Computed values

DFT-PBEsol predicts that ordered Sc0.25Al0.75N (R3m, No. 160) ((0001) plane strained biaxially by +0.75%) has a calculated electronic band gap of 2.97 eV.

TPSSh gives Br2ICl (C2/m) (+3% biaxial strain in the (001) plane) a calculated electronic band gap of 2.08 eV.

TASK predicts that AgAlSe2 (P3m1, No. 156) (+0.5% uniaxial deformation along [1-100]) has a calculated electronic band gap of 2.35 eV. Measurements on unstrained AgAlSe2 (chalcopyrite, I-42d) find a band gap of 2.55 eV.

DFT-HSE06 gives ordered BeSn0.5Ge0.5SbAs (C2, No. 5) a calculated electronic band gap of 0.51 eV.

TASK predicts that orthorhombic GeSe (-1% uniaxial deformation along [010]) has a calculated electronic band gap of 1.37 eV. When unstrained GeSe (Pnma) is measured, the band gap is 1.2 eV (optical).

DFT-PBEsol gives LaScSe3 (Pnma, No. 62) a calculated electronic band gap of 1.18 eV.

DFT-r2SCAN gives Co3In2Ge (Cmmm, No. 65) a calculated electronic band gap of 0.00 eV.

sX-LDA predicts that SrLaZnIn (F-43m, No. 216) has a calculated electronic band gap of 0.00 eV.

DD-PBE0 gives Sn2F3Cl (Cmcm, No. 63) a calculated electronic band gap of 4.75 eV.

DFT-HSE06 predicts that IrZnGa (P-62m, No. 189) has a calculated electronic band gap of 0.00 eV.

HISS predicts that CaRuO4F (C2/m, No. 12) (remark: doubtful) has a calculated electronic band gap of 2.07 eV.

DFT-r2SCAN gives CsAgSn2O3 (C2, No. 5) a calculated electronic band gap of 1.44 eV.

B3LYP gives Ag2ZnGeSe3S (Cm, No. 8) a calculated electronic band gap of 1.22 eV.

DFT-r2SCAN predicts that ferroelectric NaNO2 (at a pressure of 10 GPa) has a calculated electronic band gap of 2.48 eV. As measured, NaNO2 (Imm2) at ambient pressure has an optical gap of 3.22 eV (77 K, optical absorption onset).

GW (G0W0@PBEsol) gives post-perovskite CaSnO3 (+1% uniaxial deformation along [100]) a calculated electronic band gap of 4.12 eV. Measurements on unstrained CaSnO3 (orthorhombic perovskite) find a band gap of 4.4 eV.

optB88-vdW gives Al4N3P (Cm, No. 8) a calculated electronic band gap of 0.46 eV.

LAK gives Mn2N (P63/mmc) (at 6 GPa) a calculated electronic band gap of 0.00 eV.

r2SCAN+D3(BJ) predicts that ZrSnPtS6 (P3m1, No. 156) has a calculated electronic band gap of 0.86 eV.

DFT-HSE06 predicts that Hf4RhZn (P4/mmm) (+3% biaxial strain in the (001) plane, other dimensions held) has a calculated electronic band gap of 0.00 eV.

r2SCAN+rVV10 predicts that Li3Ga (Fm-3m, No. 225) has a calculated electronic band gap of 0.00 eV.

BLYP predicts that LiGaSTe (Cc, No. 9) has a calculated electronic band gap of 1.64 eV.

DFT-PBEsol predicts that Mn2CoAl (F-43m, No. 216) ((110) plane strained biaxially by +3%) (remark: doubtful) has a calculated electronic band gap of 0.00 eV.

DFT-HSE06 gives BaCoPtP2 (I-4m2) (on the lattice of BaCoNiP2) a calculated electronic band gap of 0.00 eV.

GW (G0W0@HSE06) predicts that Ba2MgSe2Cl2 (I4/mmm, No. 139) (at the lattice parameters of Ba2MgS2Cl2) has a calculated electronic band gap of 3.29 eV.

DFT-HSE06 predicts that Mg4CuAg3Sb4 (P-43m, No. 215) has a calculated electronic band gap of 0.00 eV.

DFT-HSE06 gives ordered Hg0.25Cd0.75S0.25Te0.75 (R3m, No. 160) a calculated electronic band gap of 0.61 eV.

DFT-HSE06 gives TiPt2In (P4/mmm, No. 123) a calculated electronic band gap of 0.00 eV.

HSEsol+SOC gives V2RhC (P63/mmc, No. 194) a calculated electronic band gap of 0.00 eV.

HISS predicts that Hf2TiSi6 (C222, No. 21) has a calculated electronic band gap of 0.00 eV.

DFT-HSE06 gives ZnGePAs (R3m, No. 160) a calculated electronic band gap of 0.00 eV.

optPBE-vdW predicts that Cu2TeBr6 (R-3, No. 148) (-2.4% uniaxial deformation along [1-100]) has a calculated electronic band gap of 1.13 eV.

DFT-HSE06 predicts that Ca4PBiCl2 (P2/m, No. 10) has a calculated electronic band gap of 1.15 eV.